Calculated properties

Q: What does r2SCAN+SOC give for the (001) surface of BaPt4In6 (space group I-42m) (10.0 Å film)?
A: The surface energy is 1.06 J/m2.

Q: What does DFT-PBEsol give for the point defect Al_In (11-fold site) in ScAuIn5 (space group No. 123) (substituted fraction x = 1/20)?
A: The substitution energy is 0.03 eV.

Q: What does DFT-PBEsol give for the (110) surface plane of PtIn5 (space group No. 140) (thickness t = 10.5 Å)?
A: The surface energy is 0.67 J/m2.

Q: What does HSE06+D3 give for a sheet of In2Te5 (space group C2/m) (2 layers)?
A: The theoretical band gap is 1.56 eV.

Task: estimate the DFT (LDA) result for the (100) surface plane of ScPd2Cu (space group No. 139) (thickness t = 6.0 Å) (remark: doubtful).
Answer: density of states within about 0.2 eV of the Fermi level 0.471 states/eV per atom

Task: estimate the DFT-r2SCAN result for the point defect Se_Br in Cs2PbGeBr6 (space group No. 225) (x_Se = 16.7%).
Answer: mean distance from the doped site to its 2 nearest neighbours 2.673 Å and change in volume per atom -2.520 %

Task: estimate the DFT-r2SCAN result for the neutral point defect La_i in La6CN2O3 (space group No. 12) (supercell size: 36 atoms).
Answer: density of states within about 0.4 eV of the Fermi level 0.318 states/eV per atom

Task: estimate the DFT-PBEsol result for the (010) surface of La5YAs6 (space group C2/m) (19.3 Å film).
Answer: work function 3.32 eV

Task: estimate the HLE16 result for Sc2SiGeO7 (space group P21) (remark: doubtful).
Answer: mean electron effective mass 4.59 m_e

Task: estimate the DFT-r2SCAN result for the (001) surface plane of Ti2As (space group No. 62) (thickness t = 12.2 Å).
Answer: surface energy 1.85 J/m2

Q: What does r2SCAN+SOC give for the neutral point defect V_Pd in Y2IrPdC (space group No. 123) (supercell size: 40 atoms)?
A: The density of states within about 0.4 eV of the Fermi level is 0.395 states/eV per atom.

Q: What does r2SCAN+D3(BJ) give for YHBr2 (space group No. 160)?
A: The theoretical widest gap near the Fermi level is 4.034 eV and the theoretical gap between filled and empty levels is 4.034 eV.

Task: estimate the BEEF-vdW result for a sheet of TiMnS4 (space group P2/m) (1 layer).
Answer: work function 6.05 eV

Task: estimate the MACE-MPA-0 (machine-learned potential) result for a neutral Se vacancy (site 2 of 3) in Zn7Se6Te (space group Imm2) (28-atom cell, from the pure elements).
Answer: formation energy 3.57 eV

Q: What does SCAN give for the point defect Tl_Ge in Cd2GeAs4 (space group No. 62) (substituted fraction x = 1/4) (remark: doubtful: the k-points may have missed a band edge, or a crossing of bands)?
A: The theoretical widest gap near the Fermi level is 0.402 eV.

Task: estimate the DFT-PBEsol result for YZr3Al8 (space group No. 160).
Answer: density of states within about 0.4 eV of the Fermi level 0.408 states/eV per atom

Task: estimate the DFT-r2SCAN result for the (101) surface plane of Ta5W4Cu (space group No. 123) (thickness t = 12.6 Å).
Answer: density of states within about 0.2 eV of the Fermi level 0.802 states/eV per atom

Task: estimate the HSE12s result for Fr3IrF6 (space group No. 225).
Answer: theoretical band gap 4.20 eV

Q: What does r2SCAN+D3(BJ) give for Ag3PS4 (space group No. 31)?
A: The theoretical widest gap near the Fermi level is 1.649 eV and the theoretical gap between filled and empty levels is 1.649 eV.
In the lab, it shows an optical gap of 2.43 eV (at room temperature, by diffuse reflectance).

Q: What does DFT-PBEsol give for the (11-20) surface plane of FeCo5Pd2 (space group No. 156) (thickness t = 6.4 Å)?
A: The surface energy is 2.30 J/m2.

Q: What does DFT-PBEsol give for the (100) surface plane of Ni5In (space group No. 65) (thickness t = 7.3 Å)?
A: The work function is 4.81 eV.

Q: What does HSEsol give for the point defect Pb_Ir in tetragonal VIr (substituted fraction x = 1/16)?
A: The density of states within about 0.4 eV of the Fermi level is 0.554 states/eV per atom.

Q: What does BEEF-vdW give for the (100) surface of Fe3PtNi2 (space group Pmma) (5.5 Å film)?
A: The work function is 5.00 eV.

Task: estimate the DFT-HSE06 result for the neutral point defect O_i in TaRuPtPd (space group No. 47) (supercell size: 32 atoms).
Answer: density of states within about 0.4 eV of the Fermi level 0.452 states/eV per atom